DFT results

When double perovskite Sr2AlTaO6 [Fm-3m, cubic] is calculated with v2-sregTM, the calculated Eg (direct) is 3.804 eV.
We ran PET-OMat-S (machine-learned potential) on trigonal Ba2NiPt2 [P-3m1, trigonal] and found that its ΔEf is -0.41 eV/atom.
We ran TASK on monoclinic Y2SeS2 [C2/m, monoclinic] and found that its electron band mass is 0.48 m0.
We ran rev-vdW-DF2 on tetragonal Ti5ZnAl4 [P4/mmm, tetragonal] and found that its cell volume per atom is 15.9 Å3/atom.
When Al2In2PAs3 [C2/m] (+3.6% biaxial strain in the (001) plane) is calculated with LDA, the D(E) averaged from about 0.2 eV below to about 0.2 eV above EF is 0.418 states/eV per atom.
When L12 TiIr3 [Pm-3m] (at 10 GPa) is calculated with r2SCAN+rVV10, the D(E) averaged from about 0.2 eV below to about 0.2 eV above EF is 0.614 states/eV per atom and the mean Fermi speed is 5.104 10⁵ m/s.
We ran rVV10 on hexagonal W3Se2Te4 [P-6m2, hexagonal] (uniaxial strain ε = -0.8% along [0001]) and found that its cell volume per atom is 25.3 Å3/atom.
We ran r²SCAN on Na2RbPS4 [I-42m] and found that its lattice parameter a is 7.039 Å, its length of lattice vector c is 8.364 Å, its density is 2.329 g/cm³ and its ⟨dNN⟩ is 2.411 Å.
When Na2CuAsSe4 [I-42m] is calculated with r²SCAN, the ΔEf is -0.51 eV/atom.
When tetragonal MgNbSb [P4/nmm, tetragonal] is calculated with PET-OMAD-S (machine-learned potential) (remark: without LO-TO splitting), the highest optical phonon frequency at Γ is 254 cm⁻¹.
We ran GGA-PBEsol on hexagonal BaMgCu [P-6m2, hexagonal] and found that its ΔEf is 0.07 eV/atom.
We ran GGA-PBEsol on monoclinic K2InCl5 [C2, monoclinic] and found that its electron band mass is 0.67 m0.
We ran HSE on CoPt3 [Pm-3m] (-3% biaxial strain in the (001) plane) and found that its lowest optical phonon frequency at Γ (imaginary shown as negative) is 106.6 cm⁻¹.
We ran HSE on monoclinic Cu2CdSnSe3S [Cm, monoclinic] and found that its calculated band gap Eg is 0.82 eV.
We ran r²SCAN on WMoPd4 [P4/mmm] and found that its ΔEf is -0.06 eV/atom.
When Be3Zn2SeTe4 [R3m] (-2.25% uniaxial strain along [11-20], other dimensions held) is calculated with HSE, the calculated band gap Eg is 2.12 eV.
When hexagonal Zr3N [P6322, hexagonal] is calculated with HSE12s, the cell volume per atom is 18.1 Å3/atom.
When orthorhombic GeSiC [Imm2, orthorhombic] is calculated with GGA-PBEsol (remark: without LO-TO splitting), the highest optical phonon frequency at Γ is 670 cm⁻¹.
We ran r²SCAN on In2Al2N3As [Pmm2] (on the lattice of Ga2Al2N3As) and found that its lowest optical phonon frequency at Γ (imaginary shown as negative) is 43.35 cm⁻¹.
We ran WC on tetragonal ordered CaSn0.5Si0.5As2 [I-4, tetragonal] (remark: doubtful: it includes the strain energy of another functional's geometry) and found that its ΔEf is -0.51 eV/atom.
We ran GGA-PBEsol on orthorhombic La2Ti4Co3Ir [Amm2, orthorhombic] and found that its bulk modulus B is 122 GPa.
We ran HSE on cubic MnSi4 [Im-3m, cubic] (same cell size and shape as MnGe4) and found that its magnetization M is 0.74 μB/atom.
We ran GFN1-xTB (tight binding) on BeTe [F-43m] (remark: without LO-TO splitting) and found that its highest optical phonon frequency at Γ is 629 cm⁻¹. Experimentally, BeTe (F-43m) has a highest zone-centre phonon of 461 cm⁻¹ (film, Raman scattering).
We ran GGA-PBEsol on orthorhombic Cs2PdS2 [Immm, orthorhombic] and found that its lowest optical phonon frequency at Γ (imaginary shown as negative) is 46.79 cm⁻¹, its average high-frequency dielectric constant is 6.165 and its orientationally averaged refractive index in the long-wavelength limit is 2.483.